Computed values

Formula; Space group; Theory; Result; expt.
rhombohedral ZnBeSiO4; R3; first-order quasi-harmonic phonons in HSE06 (with r2SCAN's k-mesh correction); "HSE06 volume at 300 K including vibrational effects 10.57 Å^3/atom; fraction of the positive contribution to thermal expansion canceled by modes with negative Grüneisen parameters at 300 K (HSE06) 15 %"; -
tetragonal Li2BeGeS4; I-4; first-order quasi-harmonic phonons in HSE06 (with r2SCAN's k-mesh correction); "HSE06 volume at 300 K including vibrational effects 18.65 Å^3/atom; fraction of the positive contribution to thermal expansion canceled by modes with negative Grüneisen parameters at 300 K (HSE06) 3 %"; -
C40 TaSi2; P6222; first-order quasi-harmonic phonons in HSE06 (with r2SCAN's k-mesh correction); "HSE06 volume at 300 K including vibrational effects 14.51 Å^3/atom; fraction of the positive contribution to thermal expansion canceled by modes with negative Grüneisen parameters at 300 K (HSE06) 0.00 %"; volume = 14.47 Å³/atom (diffraction)
tetragonal tantalum borate (TaBO4); I4_1/amd; first-order quasi-harmonic phonons in HSE06 (with r2SCAN's k-mesh correction); "HSE06 volume at 300 K including vibrational effects 8.87 Å^3/atom; fraction of the positive contribution to thermal expansion canceled by modes with negative Grüneisen parameters at 300 K (HSE06) 5 %; coefficient of thermal expansion αa at 300 K calculated with the HSE06 hybrid functional 3.2 10⁻⁶/K; HSE06 linear thermal expansivity parallel to b at T = 300 K 3.2 10⁻⁶/K; c-axis CTE (HSE06, 300 K) 2.5 10⁻⁶/K; minimum linear thermal expansion coefficient over all directions at 300 K (HSE06) 2.5 10⁻⁶/K"; volume = 8.82 Å³/atom (diffraction)
orthorhombic yttrium gallium telluride (Y3GaTe6); Cmc2_1; first-order quasi-harmonic phonons in HSE06 (with r2SCAN's k-mesh correction); "HSE06 volume at 300 K including vibrational effects 32.80 Å^3/atom; fraction of the positive contribution to thermal expansion canceled by modes with negative Grüneisen parameters at 300 K (HSE06) 0.00 %"; -
cubic Mg4P6N12Te; I-43m; first-order quasi-harmonic phonons in HSE06 (with r2SCAN's k-mesh correction); "HSE06 volume at 300 K including vibrational effects 13.01 Å^3/atom; fraction of the positive contribution to thermal expansion canceled by modes with negative Grüneisen parameters at 300 K (HSE06) 14 %"; -
zircon-type ZrSiO4; -; first-order quasi-harmonic phonons in HSE06 (with r2SCAN's k-mesh correction); "HSE06 volume at 300 K including vibrational effects 10.97 Å^3/atom; fraction of the positive contribution to thermal expansion canceled by modes with negative Grüneisen parameters at 300 K (HSE06) 14 %"; volume = 10.90 Å³/atom (diffraction)
cubic Zn4P6N12S; I-43m; first-order quasi-harmonic phonons in HSE06 (with r2SCAN's k-mesh correction); "HSE06 volume at 300 K including vibrational effects 12.03 Å^3/atom; fraction of the positive contribution to thermal expansion canceled by modes with negative Grüneisen parameters at 300 K (HSE06) 0.00 %"; -
Zn3BeSi2O8; R3; first-order quasi-harmonic phonons in HSE06 (with r2SCAN's k-mesh correction); "HSE06 volume at 300 K including vibrational effects 11.56 Å^3/atom; fraction of the positive contribution to thermal expansion canceled by modes with negative Grüneisen parameters at 300 K (HSE06) 34 %"; -
Zn2SiO4; I-42d; first-order quasi-harmonic phonons in HSE06 (with r2SCAN's k-mesh correction); "HSE06 volume at 300 K including vibrational effects 11.51 Å^3/atom; fraction of the positive contribution to thermal expansion canceled by modes with negative Grüneisen parameters at 300 K (HSE06) 30 %"; Zn2SiO4 (R-3): volume = 12.42 Å³/atom (diffraction)
zircon-type NbBO4; -; first-order quasi-harmonic phonons in HSE06 (with r2SCAN's k-mesh correction); "HSE06 volume at 300 K including vibrational effects 8.85 Å^3/atom; fraction of the positive contribution to thermal expansion canceled by modes with negative Grüneisen parameters at 300 K (HSE06) 2 %; coefficient of thermal expansion αa at 300 K calculated with the HSE06 hybrid functional 3.6 10⁻⁶/K; HSE06 linear thermal expansivity parallel to b at T = 300 K 3.6 10⁻⁶/K; c-axis CTE (HSE06, 300 K) 2.5 10⁻⁶/K; minimum linear thermal expansion coefficient over all directions at 300 K (HSE06) 2.5 10⁻⁶/K"; volume = 8.81 Å³/atom (diffraction)
orthorhombic lanthanum yttrium oxide; -; first-order quasi-harmonic phonons in HSE06 (with r2SCAN's k-mesh correction); "HSE06 volume at 300 K including vibrational effects 15.32 Å^3/atom; fraction of the positive contribution to thermal expansion canceled by modes with negative Grüneisen parameters at 300 K (HSE06) 0.00 %"; -
FeSi-type osmium monosilicide; P2_13; first-order quasi-harmonic phonons in HSE06 (with r2SCAN's k-mesh correction); "HSE06 volume at 300 K including vibrational effects 13.38 Å^3/atom; fraction of the positive contribution to thermal expansion canceled by modes with negative Grüneisen parameters at 300 K (HSE06) 0.00 %"; volume = 13.22 Å³/atom (diffraction)
tetragonal yttrium niobate (YNbO4); I4_1/amd; first-order quasi-harmonic phonons in HSE06 (with r2SCAN's k-mesh correction); "HSE06 volume at 300 K including vibrational effects 14.62 Å^3/atom; fraction of the positive contribution to thermal expansion canceled by modes with negative Grüneisen parameters at 300 K (HSE06) 27 %"; YNbO4 (C2/c): volume = 12.22 Å³/atom (diffraction)
cubic promethium palladium phosphide (Pm3Pd20P6); Fm-3m; first-order quasi-harmonic phonons in HSE06 (with r2SCAN's k-mesh correction); "HSE06 volume at 300 K including vibrational effects 15.97 Å^3/atom; fraction of the positive contribution to thermal expansion canceled by modes with negative Grüneisen parameters at 300 K (HSE06) 0.00 %"; -
sinoite (disilicon dinitride oxide); -; first-order quasi-harmonic phonons in HSE06 (with r2SCAN's k-mesh correction); "HSE06 volume at 300 K including vibrational effects 11.97 Å^3/atom; fraction of the positive contribution to thermal expansion canceled by modes with negative Grüneisen parameters at 300 K (HSE06) 47 %"; volume = 11.70 Å³/atom (diffraction)
cubic ordered Ga0.25Al0.75N; P-43m; first-order quasi-harmonic phonons in HSE06 (with r2SCAN's k-mesh correction); "HSE06 volume at 300 K including vibrational effects 10.73 Å^3/atom; fraction of the positive contribution to thermal expansion canceled by modes with negative Grüneisen parameters at 300 K (HSE06) 3 %; coefficient of thermal expansion αa at 300 K calculated with the HSE06 hybrid functional 3.1 10⁻⁶/K; HSE06 linear thermal expansivity parallel to b at T = 300 K 3.1 10⁻⁶/K; c-axis CTE (HSE06, 300 K) 3.1 10⁻⁶/K; minimum linear thermal expansion coefficient over all directions at 300 K (HSE06) 3.1 10⁻⁶/K"; -
monoclinic SrY4Ge3Si2O17; P2_1/m; first-order quasi-harmonic phonons in HSE06 (with r2SCAN's k-mesh correction); "HSE06 volume at 300 K including vibrational effects 13.91 Å^3/atom; fraction of the positive contribution to thermal expansion canceled by modes with negative Grüneisen parameters at 300 K (HSE06) 22 %"; -
rhombohedral In2Ga3O6N; R3m; first-order quasi-harmonic phonons in HSE06 (with r2SCAN's k-mesh correction); "HSE06 volume at 300 K including vibrational effects 11.60 Å^3/atom; fraction of the positive contribution to thermal expansion canceled by modes with negative Grüneisen parameters at 300 K (HSE06) 2 %"; -
calcite-type aluminum orthoborate; -; first-order quasi-harmonic phonons in HSE06 (with r2SCAN's k-mesh correction); "HSE06 volume at 300 K including vibrational effects 7.98 Å^3/atom; fraction of the positive contribution to thermal expansion canceled by modes with negative Grüneisen parameters at 300 K (HSE06) 0.00 %"; volume = 7.91 Å³/atom (diffraction)
cubic Mg4B6O13; I-43m; first-order quasi-harmonic phonons in HSE06 (with r2SCAN's k-mesh correction); "HSE06 volume at 300 K including vibrational effects 9.17 Å^3/atom; fraction of the positive contribution to thermal expansion canceled by modes with negative Grüneisen parameters at 300 K (HSE06) 12 %; coefficient of thermal expansion αa at 300 K calculated with the HSE06 hybrid functional 3.0 10⁻⁶/K; HSE06 linear thermal expansivity parallel to b at T = 300 K 3.0 10⁻⁶/K; c-axis CTE (HSE06, 300 K) 3.0 10⁻⁶/K; minimum linear thermal expansion coefficient over all directions at 300 K (HSE06) 3.0 10⁻⁶/K"; -
orthorhombic MnGeO4; Cmmm; hybrid HSE06, at 300 K with vibrations; HSE06 volume at 300 K including vibrational effects 9.30 Å^3/atom; -